Calculated properties

Formula  Symmetry  System  lab value  Method  Remark  Result
W2MoSi6 (001)  C222  thickness t = 6.6 Å  -  revPBE  -  calculated E_g 0.00 eV
HfTiGeSi3 (100)  C2  thickness t = 6.5 Å  -  PBE  doubtful  DOS within ~0.2 eV of E_F 0.573 states/eV per atom
MgO  F-43m  (110) surface, 16.3 Å film  MgO (Fm-3m): mean surface energy 1 J/m² (298 K, in vacuum or inert gas)  MS2  doubtful: it includes the strain energy of another functional's geometry  E_surf 1.49 J m⁻²
zinc-blende mercury selenide (110)  F-43m  thickness t = 8.9 Å  bulk HgSe (F-43m): band gap 0.0 eV (zero-gap material)  PBE+D3(BJ)  -  calculated minimum direct energy gap 0.587 eV
rhombohedral graphite (carbon)  -  neutral C vacancy (Vac_{C}), in-plane strain: -0.75% biaxial, plane: (0001), cell size: 32 atoms, μ_i = μ_i(pure element)  C (graphite, P63/mmc): vacancy formation energy 7 eV (experimental estimate)  r2SCAN  doubtful: it includes the strain energy of another functional's geometry  defect formation enthalpy ΔH_f 8.23 eV
WMoS4  P-6m2  Nb substitutional on Mo (Nb_{Mo}), 1 in every 4 substituted  undoped WMoS4 (alloy, P63/mmc): band gap 1.4 eV (photoluminescence at ambient conditions)  rev-vdW-DF2  -  calculated width of the largest electronic gap close to E_F 0.760 eV; calculated E_LUMO − E_HOMO 0.000 eV
HfTiN2  Pmmm  S substitutional on N (S_{N}) (next to 2 Hf and 4 Ti), +0.5% (100) biaxial strain ({110} of the parent cubic lattice), 1 out of 16 replaced  -  PBEsol  -  DOS within ~0.4 eV of E_F 0.373 states/eV per atom
altaite (lead telluride)  -  (110) facet, thickness t = 11.4 Å  PbTe (Fm-3m): electron affinity 4.6 eV (photoemission)  HSE06@PBE  -  EA 4.11 eV